Simulation summary

Crystal; Space group; System; Theory; Volume [Å³/atom]; observed
In2BNAs2; Imm2; -; DFT (r2SCAN); 20; -
Na2PdSe2; Cmc2_1; -; DFT (PBEsol); 22; -
Cr2GaC MAX phase; -; uniaxial [0001] strain of +3%; DFT (PBEsol); 11; -
InGaSbAs; Cm; -; PET-OMat-S (machine-learned potential); 30; -
LaFCl2; R3m; under an applied pressure of 2 GPa; HSE06+D3; 23; -
MnFe4Pt2Ni; Pm; -; DFT (r2SCAN); 13; -
Ti4GaC2Se; P-6m2; -; HSEsol; 13; -
anti-CdCl2-type Cs2O; R-3m; biaxially strained by -1.5% in the (0001) plane; PET-OMat-S (machine-learned potential); 36; unstrained Cs2O (R-3m): volume = 33.10 Å³/atom (diffraction)
Ca2VInAl2S8; P-42m; -; DFT (PBEsol); 22; -
TaRh; Pmma; -; hybrid DFT (HSE06); 16; -
ZnInPTe; R3m; -; DFT (PBEsol); 27; -
Nb15Cr; Cmmm; -; DFT (r2SCAN); 18; -
Sn2CdZnSe4; I-42m; -; vdW-DF2; 35; -
TiB; Pnma; biaxially strained by -2.4% in the (010) plane; DFT (PBEsol); 10; unstrained TiB (Pnma): volume = 10.67 Å³/atom (diffraction)
ZrIrSb; P-62m; -; hybrid DFT (HSE06); 19; -
IrSe2; R-3m; -; DFT-LDA; 20; IrSe2 (Pnma): volume = 19.35 Å³/atom (diffraction)